Simulation summary

monoclinic CGeSiSn in Cm / DFT (PBEsol) / lattice constant a 24.21 Å / lattice constant b 3.167 Å / lattice constant c 5.683 Å / density 5.415 g/cm³ / mean distance to the nearest neighbour 2.155 Å / β of the conventional cell 102.2 °
tetragonal MgSeSnTe in P4/mmm, +0.75% [110] uniaxial strain / DFT (PBE) / lattice constant a 4.239 Å / lattice constant c 6.102 Å / density 5.295 g/cm³ / mean distance to the nearest neighbour 2.984 Å / shortest distance from Mg to its first shell of neighbours 2.984 Å / longest distance from Mg to its first shell of neighbours 3.051 Å
cubic ordered Mg0.25Zn0.75O in Pm-3m / DFT (PBEsol) / lattice constant a 4.253 Å / density 6.138 g/cm³ / mean distance to the nearest neighbour 2.127 Å
monoclinic C5GeSi4Sn2 in Pm, -0.5% [100] uniaxial strain / DFT (PBE) / lattice constant a 5.877 Å / lattice constant b 3.331 Å / lattice constant c 8.474 Å / density 4.831 g/cm³ / mean distance to the nearest neighbour 1.973 Å / shortest distance from C to its first shell of neighbours 1.875 Å
tetragonal Mn2O10ScSr5 in I4/mmm / PBE+U / lattice constant a 5.361 Å / lattice constant c 17.76 Å
orthorhombic ordered Hf0.5Ti0.5Si in Pmc21, ε_biax = +4.5% in the (001) plane / DFT (LDA) / lattice constant a 3.830 Å / lattice constant b 10.55 Å / lattice constant c 6.391 Å / density 7.264 g/cm³ / mean distance to the nearest neighbour 2.567 Å / shortest distance from Hf to its first shell of neighbours 2.656 Å
orthorhombic As3Co2Ni2P in Pmm2, at a pressure of 20 GPa / DFT (PBEsol) / lattice constant a 3.414 Å / lattice constant b 4.774 Å / lattice constant c 5.880 Å / density 8.508 g/cm³ / mean distance to the nearest neighbour 2.263 Å
monoclinic Cs6Ni2O5 in C2/m / PBE+U / lattice constant a 7.485 Å / lattice constant b 12.41 Å / lattice constant c 7.355 Å / β of the conventional cell 96.20 °
Mo2Se3Te in P3m1, +1.6% biaxial strain in the (0001) plane / PBE+D3(BJ) / lattice constant a 3.385 Å / lattice constant c 12.88 Å / density 7.232 g/cm³ / mean distance to the nearest neighbour 2.573 Å / shortest distance from Mo to its first shell of neighbours 2.539 Å / longest distance from Mo to its first shell of neighbours 2.710 Å
orthorhombic Nb3O8W in Cmmm, at a pressure of 3 GPa / DFT (r2SCAN) / lattice constant a 6.967 Å / lattice constant b 7.001 Å / lattice constant c 5.665 Å / density 7.098 g/cm³ / mean distance to the nearest neighbour 1.986 Å / shortest distance from W to its first shell of neighbours 1.921 Å
hexagonal N3Nb2Ta in P-6m2 / DFT (PBE) / lattice constant a 2.957 Å / lattice constant c 8.665 Å / density 10.34 g/cm³ / mean distance to the nearest neighbour 2.233 Å
trigonal Cd2Ni2O9Ta2 in P-3c1 / PBE+U / lattice constant a 5.344 Å / lattice constant c 14.92 Å
AgBiO2 in P4mm / DFT (PBEsol) / lattice constant a 4.042 Å / density 9.705 g/cm³ / mean distance to the nearest neighbour 2.276 Å / shortest distance from Ag to its first shell of neighbours 2.306 Å / longest distance from Ag to its first shell of neighbours 2.306 Å
TaMoSe4 in P-6m2, +3% biaxial strain in the (0001) plane / PBE+D3(BJ) / lattice constant a 3.464 Å / lattice constant c 12.16 Å / density 7.793 g/cm³ / mean distance to the nearest neighbour 2.582 Å / shortest distance from Ta to its first shell of neighbours 2.601 Å / longest distance from Ta to its first shell of neighbours 2.601 Å
orthorhombic NbSi8Ti4Zr3 in Pmm2 / DFT (PBE) / lattice constant a 3.739 Å / lattice constant b 7.641 Å / lattice constant c 9.010 Å / density 5.050 g/cm³ / mean distance to the nearest neighbour 2.644 Å / shortest distance from Zr to its first shell of neighbours 2.716 Å
Rb2Sc2Cr2O7 in P-3m1 / PBE+U / lattice constant a 6.022 Å / lattice constant c 8.787 Å
orthorhombic zirconium germanate in Cmmm / DFT (PBEsol) / lattice constant a 6.537 Å / lattice constant b 6.678 Å / lattice constant c 3.060 Å / density 5.664 g/cm³ / mean distance to the nearest neighbour 1.942 Å / shortest distance from Zr to its first shell of neighbours 2.059 Å
trigonal MgO3Zn2 in P3m1, ordered P3m1 structure with 33% unlike-atom pairs / DFT (PBEsol) / lattice constant a 3.255 Å / lattice constant c 15.48 Å / density 4.747 g/cm³ / mean distance to the nearest neighbour 1.972 Å
monoclinic CoCsF6Fe in C2/c / PBE+U / lattice constant a 10.55 Å / lattice constant b 10.64 Å / lattice constant c 7.423 Å / β of the conventional cell 134.5 °
Ru4GeSi3 in R3, -1.2% uniaxial strain along [0001] / DFT (r2SCAN) / lattice constant a 6.704 Å / lattice constant c 8.193 Å / density 8.765 g/cm³ / mean distance to the nearest neighbour 2.396 Å / shortest distance from Si to its first shell of neighbours 2.392 Å / longest distance from Si to its first shell of neighbours 2.965 Å
trigonal AlAs6Ga5 in P3m1 / DFT (r2SCAN) / lattice constant a 4.011 Å / lattice constant c 19.63 Å / density 5.011 g/cm³ / mean distance to the nearest neighbour 2.453 Å
M'-yttrium tantalate / DFT (PBE) / lattice constant a 5.148 Å / lattice constant b 5.539 Å / lattice constant c 5.335 Å / density 7.334 g/cm³ / mean distance to the nearest neighbour 1.991 Å / β of the conventional cell 96.46 °; vs measured: a = 5.108 Å (powder XRD, on the paper's own axes); YTaO4 (M' monoclinic, P2/c): density 7.55 g/cm³ (lightly doped phosphor)
tetragonal silicon disulfide in I-42d / DFT (LDA) / lattice constant a 5.371 Å / lattice constant c 8.619 Å / density 2.463 g/cm³ / mean distance to the nearest neighbour 2.129 Å; vs measured: a = 5.42, c = 8.718 Å (X-ray diffraction); SiS2 (orthorhombic, Ibam): density 2.02 g/cm³
ZnPb2SnO5 in P3m1, +0.8% biaxial strain in the (0001) plane / rev-vdW-DF2 / lattice constant a 3.378 Å / lattice constant c 14.67 Å / density 7.772 g/cm³ / mean distance to the nearest neighbour 2.165 Å / shortest distance from Sn to its first shell of neighbours 2.141 Å / longest distance from Sn to its first shell of neighbours 2.204 Å
monoclinic AsNbPTa in Cm, -0.75% [010] uniaxial strain / DFT (PBEsol) / lattice constant a 11.96 Å / lattice constant b 3.338 Å / lattice constant c 10.19 Å / density 9.695 g/cm³ / mean distance to the nearest neighbour 2.533 Å / shortest distance from Ta to its first shell of neighbours 2.503 Å
Ga3AlSb2As2 in Pmm2 / DFT (r2SCAN) / lattice constant a 4.187 Å / lattice constant b 8.373 Å / lattice constant c 11.78 Å / density 5.063 g/cm³ / mean distance to the nearest neighbour 2.543 Å / shortest distance from Al to its first shell of neighbours 2.487 Å
Zn2SSe in R3m, +1.5% uniaxial strain along [1-100] / DFT (PBE) / lattice constant a 3.986 Å / lattice constant c 19.30 Å / density 4.582 g/cm³ / mean distance to the nearest neighbour 2.389 Å / shortest distance from Zn to its first shell of neighbours 2.355 Å / longest distance from Zn to its first shell of neighbours 2.480 Å
Zr4V4W3Re in C2/m, +1% uniaxial strain along [100] / DFT (PBE) / lattice constant a 9.275 Å / lattice constant b 5.288 Å / lattice constant c 9.106 Å / density 10.32 g/cm³ / mean distance to the nearest neighbour 2.778 Å / shortest distance from Re to its first shell of neighbours 2.617 Å
AlBiO3 in R-3, -1.2% biaxial strain in the (0001) plane / PBE+D3(BJ) / lattice constant a 4.974 Å / lattice constant c 19.48 Å / density 6.776 g/cm³ / mean distance to the nearest neighbour 1.937 Å / shortest distance from Bi to its first shell of neighbours 2.090 Å / longest distance from Bi to its first shell of neighbours 2.090 Å; vs measured: unstrained AlBiO3 (perovskite, R3c): density 8.201 g/cm³ (from unit-cell volume)
YSc2In2N5 in R-3m / DFT (PBEsol) / lattice constant a 3.297 Å / lattice constant c 39.34 Å / density 6.436 g/cm³ / mean distance to the nearest neighbour 2.299 Å
monoclinic O4Pb3Sn in Pm, ε_biax = -1% in the (001) plane / rev-vdW-DF2 / lattice constant a 5.518 Å / lattice constant b 4.628 Å / lattice constant c 5.943 Å / density 8.832 g/cm³ / mean distance to the nearest neighbour 2.218 Å / shortest distance from O to its first shell of neighbours 2.108 Å
monoclinic Ge5Si7 in Cm, ε_biax = -0.5% in the (001) plane / DFT (PBEsol) / lattice constant a 20.31 Å / lattice constant b 3.903 Å / lattice constant c 6.790 Å / density 3.672 g/cm³ / mean distance to the nearest neighbour 2.372 Å / shortest distance from Ge to its first shell of neighbours 2.392 Å